Simulation summary

| compound | symmetry | functional | remark | result | experiment |
|---|---|---|---|---|---|
| ilmenite-type NiMnO3 | No. 148 | HSE06 | - | calculated Eg^dir 3.42 eV | NiMnO3 (rhombohedral, R-3): band gap 2.2 eV (nanostructure, UV-visible absorption) |
| LaNi2N2 | No. 119 | r²SCAN | the magnetic order is undecided | total magnetic moment per atom 0.00 μB/atom | - |